Formula & Space group & Theory & Average volume per atom [Å^3/atom] & experiment \\
\hline
Ca4Zn3Cu3Al2 & Pm & HSEsol & 19.0 & - \\
ordered Al$_{0.5}$In$_{1.5}$O$_{3}$ & Cm, monoclinic & PBEsol & 12.2 & - \\
YTi2Ir2 & I4/mmm & r²SCAN & 19.2 & - \\
CoAsS & P2$_{1}$3, cubic & r²SCAN & 14.3 & CoAsS (Pca21): volume 14.51 Å³/atom (diffraction) \\